Simulation summary

Within GGA-PBE, orthorhombic FeTe₂ is found to have a lattice constant a of 5.259 Å, a lattice constant b of 6.257 Å, a lattice constant c of 3.894 Å, a density of 8.061 g/cm³, a mean distance to the nearest neighbour of 2.558 Å and a shortest distance between two atoms of 2.558 Å. In the lab, it shows a = 5.29, b = 6.27, c = 3.86 Å (on the paper's own axes) and a density of 8.094 g/cm³ (frohbergite, X-ray).

WGe2 [I4/mmm] was studied in GGA-PBEsol, where its lattice constant a equals 3.306 Å and its lattice constant c equals 8.197 Å. As measured, it has a = 3.32, c = 8.192 Å (MoSi2 type, Ge-rich limit of homogeneity range, quenched from 77 kbar synthesis, X-ray powder diffraction).

Ni₂MnGa [I4/mmm] was studied in GGA-PBE, where its lattice constant a equals 3.814 Å, its lattice constant c equals 6.726 Å, its density equals 8.215 g/cm³, its mean distance to the nearest neighbour equals 2.543 Å and its shortest distance between two atoms equals 2.543 Å. When it is measured, a = 3.852, c = 6.58 Å (non-modulated tetragonal martensite). When Ni2MnGa (L21, Fm-3m) is measured, the density is 8.09 g/cm³ (powder, X-ray density from cell 5.835 A, X-ray diffraction).

Within GGA-PBEsol, CdAs₂ [I4₁22] is found to have a lattice constant a of 7.952 Å, a lattice constant c of 4.664 Å, a density of 5.907 g/cm³, a mean distance to the nearest neighbour of 2.528 Å and a mean distance from As to its 4 nearest neighbours of 2.568 Å. As measured, CdAs2 (I4122) has a = 7.954, c = 4.678 Å (tetragonal, 300 K) and a density of 5.8 g/cm³ (directly measured).